As measured, C1 O2 (Pa-3) has a volume of 14.82 Å³/atom (150 K, diffraction). When C1 O2 (space group Fd-3m) is calculated with WC, the volume is 10.5 Å³/atom.
When AgAu2Sb2 (space group I4/mmm) is calculated with DFT-PBEsol, the density of states within about 0.2 eV of the Fermi level is 0.478 states/eV per atom.